Simulation summary

Task: estimate the OFR2 result for BaCu2GeSe4 [I222] (remark: doubtful: the gap is so narrow that the bands may be crossed or inverted).
Answer: computed band gap E_g 0.1 eV
As measured, BaCu2GeSe4 (trigonal, P31) has a band gap of 1.88 eV (single crystal).

Q: What does HSE12s give for NbMo6 [R-3m]?
A: The computed band gap E_g is 0.0 eV.

Q: What does LDA give for GeH3Cl [Cmc21] (external pressure of 6 GPa)?
A: The computed band gap E_g is 3.7 eV.

Q: What does DD-PBE0 give for MoW3S4Se4 [P1]?
A: The computed band gap E_g is 1.3 eV.

Task: estimate the HISS result for Be4SO3 [Amm2] (ε_biax = +1% in the (001) plane).
Answer: computed band gap E_g 5.0 eV

Q: What does SOGGA11-X give for NaHO [Cmc21]?
A: The computed band gap E_g is 7.4 eV.

Task: estimate the MGGAC result for HfTi3N4Br4 [Pm].
Answer: computed band gap E_g 1.2 eV

Task: estimate the HSE06 result for Cd2Sn2SeTe3 [R3m] (lattice fixed to that of Pb2Sn2SeTe3) (remark: doubtful: the cells may differ in a second way, such as a distortion that only some of them made, so their differences needn't come from the stated change).
Answer: computed band gap E_g 0.0 eV

Q: What does evGW@r²SCAN give for Ruddlesden-Popper Ba2ZrO4 [I4/mmm] (ε_biax = -1.5% in the (001) plane)?
A: The computed band gap E_g is 5.2 eV.

Task: estimate the PBE0 result for MgWS4 [P2/c].
Answer: computed band gap E_g 1.1 eV

Task: estimate the LDA result for F [I4/m] (at 0.5 GPa).
Answer: computed band gap E_g 2.7 eV

Task: estimate the r2SCAN result for W2AgRh [Pmm2].
Answer: computed band gap E_g 0.0 eV

Task: estimate the HSE06 result for ZrSi2C3 [Imm2] (ε_biax = -3.6% in the (100) plane).
Answer: computed band gap E_g 0.8 eV

Q: What does HSE06 give for K2H2S [C2/c]?
A: The computed band gap E_g is 4.8 eV.

Q: What does PBEsol+U give for NiPtF6 [R-3]?
A: The computed band gap E_g is 2.2 eV.

Q: What does DD-r²SCANH give for Fr2CdH4 [I4/mmm] (lattice fixed to that of Fr2MgH4)?
A: The computed band gap E_g is 3.3 eV.

Q: What does PBEsol give for K2Te [P4/nmm]?
A: The computed band gap E_g is 1.8 eV.

Task: estimate the DSH result for Ba3In2O6 [I4/mmm].
Answer: computed band gap E_g 3.5 eV
In the lab, Ba3In2O6 (I4/mmm) shows a band gap of 2.8 eV (tetragonal, powder).

Q: What does DSH give for cubic BAs [F-43m]?
A: The computed band gap E_g is 1.9 eV.
Measurements on it find a band gap of 1.82 eV (cubic (zinc blende), single crystal, 300 K, UV-visible absorption).

Q: What does HSE06 give for Mg3VO4 [P2/c] (-3.6% biaxial strain in the (100) plane, other dimensions held)?
A: The computed band gap E_g is 3.9 eV.

Q: What does r2SCAN give for CaLaZnCu [P3m1]?
A: The computed band gap E_g is 0.0 eV.

Task: estimate the DD-PBE0 result for SnHg2Cd2S5 [Imm2].
Answer: computed band gap E_g 0.9 eV

Task: estimate the HSE06 result for defect chalcopyrite HgAl2Se4 [I-4].
Answer: computed band gap E_g 2.5 eV

Q: What does PBEsol give for Na2MnSnS4 [I-4] (remark: doubtful: it relaxed to a cell whose proportions differ from the given one's by over 8%)?
A: The computed band gap E_g is 1.1 eV.
When NaSn0.5Mn0.5S2 (alloy, trigonal, R-3m) is measured, the band gap is 0.7 eV.